DFT results

* SiGe (No. 194): r2SCAN+SOC (remark: doubtful: it includes the strain energy of another functional's geometry) energy relative to the Pmma structure 454.3 meV/atom
* ZrSi₃O₈ (No. 143): CHGNet 0.3.0 (machine-learned potential) volume 18.9 Å³ per atom
* Mn2SbCl (P4mm): TPSS theoretical band gap 0.00 eV
* TiTaO₄ (No. 65): DFT-LDA density of states within about 0.2 eV of the Fermi level 0.615 states/eV per atom, largest spin moment on one atom 0.000 μB
* nickel monoaluminide (No. 166): DFT (PBEsol) lowest optical phonon at the zone centre (negative if imaginary) 199.2 cm⁻¹
* Ta₂TiCo₉ (No. 164), uniaxial strain ε = +1.2% along [0001]: EAM (force field) energy relative to the unstrained cell 1.457 meV/atom, uniaxial stress, positive in tension 3.135 GPa
* cubic Ca₃AsN: DFT-LDA theoretical smallest direct gap 0.609 eV
* Ga2SeS, sheet: DFT (PBEsol) mean distance to the nearest neighbour 2.408 Å, height between the outermost atoms 4.727 Å, lattice constant a 3.671 Å, mean distance from the Ga site to its 4 nearest neighbours 2.417 Å
* cubic Ba₂BiTaO₆ (No. 225), uniaxial strain ε = -2% along [001]: HSE06@PBE theoretical smallest direct gap 3.779 eV [experimental value: Ba2BiTaO6 (R-3): band gap 3.2 eV (film, 40 nm, optical absorption)]
* L12 Pt₃Ag, biaxially strained by +1.5% in the (110) plane, cell otherwise fixed: EAM (force field) energy relative to the unstrained cell 11.12 meV/atom, mean in-plane stress, positive in tension 7.445 GPa
* Eu₃Ni₂In₇ (No. 65): PBE+U net moment 1.78 μB per atom
* alpha-quartz silica (No. 154), (0001) in-plane biaxial strain of +2.4%: DFT (PBE) (remark: doubtful) hole mass (harmonic mean over directions) 3.542 m_e